Computed values

Crystal	Symmetry	System	Method	Average volume per atom [Å^3/atom]	experimental value
ordered Ga0.5Al0.5Sb	P3m1	-	PBEsol	28.9	-
ordered Ba0.5Sr0.5ZrO3	Amm2	uniaxial [001] strain of +1.2%	SevenNet-0 (machine-learned potential)	15.2	-
rock-salt AgCl	Fm-3m	+1% biaxial strain in the (001) plane	r2SCAN+D3(BJ)	21.0	unstrained AgCl (Fm-3m): volume = 21.33 Å³/atom (diffraction)
TmNiB2	Pnma	-	PBE	11.4	-
Al2NP	R3m	-	LDA	14.6	-
GaB3N3As	Cm	under 4 GPa	rev-vdW-DF2	11.2	-
AuTlH4	Cmmm	-	r2SCAN+rVV10	12.9	-
GaAl2P3	Cc	+3.6% biaxial strain in the (010) plane	PBE	22.0	-
Na2PtC2	P-3m1	-	PET-MAD-S 1.6 (machine-learned potential)	18.0	-
rutile vanadium(IV) oxide	-	-	PBEsol	9.6	volume = 9.77 Å³/atom (diffraction)
Mg2ZnPb2	P2/c	-	PBEsol	25.0	-
SnSi5	P3m1	+2.4% biaxial strain in the (0001) plane	PBEsol	23.0	-
Ti4CN3	Cmmm	-	GFN1-xTB (tight binding)	9.4	-
ordered InP0.8As0.2	Imm2	-	PBE+D4	26.4	-
Cd3BN3	P4/mmm	uniaxial [100] strain of -1%	WC	13.3	-
Mg8Se2Te3S3	Pm	-	PBE	27.9	-
rocksalt lead monoselenide	Fm-3m	uniaxial [110] strain of +0.8%	LDA	27.1	unstrained PbSe (Fm-3m): volume = 28.71 Å³/atom (diffraction)
sodium tellurate(IV) (Na2TeO3)	Pma2	-	PET-OMAD-S (machine-learned potential)	15.6	Na2TeO3 (P21/c): volume = 14.67 Å³/atom (diffraction)
NbMnB	Fmmm	-	PET-OMat-S (machine-learned potential)	11.6	-
K2NiF4-type Ca2SiO4	I4/mmm	+2% biaxial strain in the (110) plane	vdW-DF-cx	11.1	unstrained Ca2SiO4 (P21/c): volume = 14.02 Å³/atom (298 K, diffraction)
body-centered cubic elemental tantalum	-	-	optB88-vdW	18.2	volume = 18.06 Å³/atom (diffraction)
normal spinel magnesium thioindate	-	-	r2SCAN	22.5	volume = 21.80 Å³/atom (diffraction)
A7 elemental antimony	-	-1% isotropic strain within the (0001) plane	PBE	32.2	unstrained Sb (R-3m): volume = 30.14 Å³/atom (diffraction)
AgLiCl2	R-3m	uniaxial [0001] strain of +0.5%	PBEsol	18.5	-
manganese gallium nitride (Mn3GaN)	Pm-3m	-	PBE	10.7	volume = 11.85 Å³/atom (diffraction)
Ti4TaW3C4	Cm	+2% isotropic strain within the (001) plane	r2SCAN	13.1	-
InCuO	Aem2	-0.5% uniaxial strain along [100]	MACE-MPA-0 (machine-learned potential)	17.4	-
ZrReS2Te2	P-6m2	-	LDA	21.9	-
LuLaRu6Si4	P6/mmm	-1% biaxial strain in the (0001) plane	r2SCAN	16.0	-
ordered Hg0.5Cd0.5Te	R3m	-	PET-OMat-S+D3(BJ) (machine-learned potential)	35.0	-
Li4ZrS3O	Cmc21	uniaxial [100] strain of -1.6%	PET-MAD-S 1.6 (machine-learned potential)	17.4	-
AgCu3Ni2Sn2	Amm2	under 4 GPa	LDA	13.4	-